DFT results

| Crystal | Space group | Case | Theory | Remark | Result | measured |
|---|---|---|---|---|---|---|
| MgZn<sub>2</sub>S<sub>2</sub>Se | P3m1 | - | DFT-PBE | - | cell parameter a 3.964 angstrom; lattice constant c 9.804 angstrom; ρ<sub>calc</sub> 3.710 g/cm^3; average nearest-neighbor distance 2.410 angstrom; shortest interatomic distance 2.355 angstrom | - |
| Bi<sub>2</sub>Te<sub>2</sub>Se | - | atomically thin sheet | DFT-PBEsol | - | cell parameter a 4.264 angstrom; average nearest-neighbor distance 3.037 angstrom; thickness t measured between outermost atomic centres 7.203 angstrom; Se–neighbour distance averaged over the 6 closest atoms 3.073 angstrom | - |
| Ge<sub>2</sub>BiSb<sub>3</sub>Te<sub>8</sub> | Pm | - | rev-vdW-DF2 | - | cell parameter a 7.461 angstrom; cell parameter along the b axis 4.297 angstrom; lattice constant c 14.00 angstrom; ρ<sub>calc</sub> 6.542 g/cm^3; average nearest-neighbor distance 2.997 angstrom; angle between the a and c axes of the conventional cell 100.3 deg | - |
| barium palladium bismuth arsenide Ba<sub>2</sub>Pd<sub>4</sub>BiAs<sub>3</sub> | I4mm | - | DFT-r2SCAN | - | cell parameter a 6.281 angstrom; lattice constant c 12.07 angstrom | - |
| Ir3Ge7-type molybdenum antimonide | - | Sb-site Sn (SnSb) (7-fold site), 7.14% Sn doping | DFT-r2SCAN | - | cell parameter a 9.626 angstrom; doped-site bond distance d<sub>avg</sub>, averaged over the 7 nearest neighbours 2.968 angstrom; ΔV<sub>atom</sub>/V<sub>atom</sub> 0.180 % | - |
| rutile vanadium dioxide | P4<sub>2</sub>/mnm | - | DFT-PBEsol | doubtful | cell parameter a 4.571 angstrom; lattice constant c 2.744 angstrom; ρ<sub>calc</sub> 4.804 g/cm^3; average nearest-neighbor distance 1.897 angstrom; shortest interatomic distance 1.897 angstrom | a = 4.54 Å (rutile, X-ray diffraction), density = 4.65 g/cm³ (tetragonal, theoretical density) |
| Sr2PdO3 | Immm | Au substituting for Pd, 1 in 5 | DFT-PBEsol | - | cell parameter a 3.496 angstrom; cell parameter along the b axis 4.031 angstrom; lattice constant c 12.72 angstrom; doped-site bond distance d<sub>avg</sub>, averaged over the 4 nearest neighbours 2.048 angstrom; ΔV<sub>atom</sub>/V<sub>atom</sub> 1.042 % | - |
| InGa5P3As3 | Pm | Sn substituting for P (site 2 of 3), 1 in 6 | DFT-PBEsol | - | cell parameter a 5.642 angstrom; cell parameter along the b axis 4.015 angstrom; lattice constant c 12.10 angstrom; doped-site bond distance d<sub>avg</sub>, averaged over the 4 nearest neighbours 2.573 angstrom; ΔV<sub>atom</sub>/V<sub>atom</sub> 3.072 % | - |
| Heusler TiRu<sub>2</sub>Al | Fm-3m | - | DFT-PBEsol | - | cell parameter a 6.024 angstrom | - |
| MnCoSb4 | P2/m | - | DFT-PBE | - | cell parameter a 5.735 angstrom; cell parameter along the b axis 3.395 angstrom; lattice constant c 6.564 angstrom | - |
| CaZn2Sb2 | P-3m1 | Al substituting for Zn, 1 in 12 | DFT-PBE | - | cell parameter a 4.524 angstrom; lattice constant c 7.415 angstrom; doped-site bond distance d<sub>avg</sub>, averaged over the 4 nearest neighbours 2.727 angstrom; ΔV<sub>atom</sub>/V<sub>atom</sub> 0.419 % | - |
| Al (aluminum) | I4/mmm | - | DFT-PBEsol | doubtful: the k-mesh, or the interpolation on it, may be too coarse | cell parameter a 2.827 angstrom; lattice constant c 4.056 angstrom; average nearest-neighbor distance 2.827 angstrom | - |
| titanium oxide Ti<sub>3</sub>O | P-31c | - | DFT-r2SCAN | - | cell parameter a 5.133 angstrom; lattice constant c 9.466 angstrom | a = 5.15, c = 9.56 Å (diffraction) |
| ZrCoH<sub>3</sub> (zirconium cobalt hydride) | Cmcm | - | DFT-PBEsol | - | cell parameter a 3.510 angstrom; cell parameter along the b axis 10.28 angstrom; lattice constant c 4.229 angstrom | a = 3.527, b = 10.463, c = 4.343 Å (powder, 298 K, diffraction, on the paper's own axes) |
| ordered InGa<sub>0.5</sub>Al<sub>0.5</sub>O<sub>3</sub> | Cm | - | DFT-PBE | - | cell parameter a 12.72 angstrom; cell parameter along the b axis 3.223 angstrom; lattice constant c 6.078 angstrom; ρ<sub>calc</sub> 5.732 g/cm^3; average nearest-neighbor distance 1.942 angstrom; angle between the a and c axes of the conventional cell 100.9 deg | - |
| MoAs (molybdenum monoarsenide) | P6<sub>3</sub>/mmc | - | DFT-PBEsol | - | cell parameter a 3.312 angstrom; lattice constant c 13.34 angstrom; ρ<sub>calc</sub> 8.953 g/cm^3; average nearest-neighbor distance 2.535 angstrom; shortest interatomic distance 2.532 angstrom | - |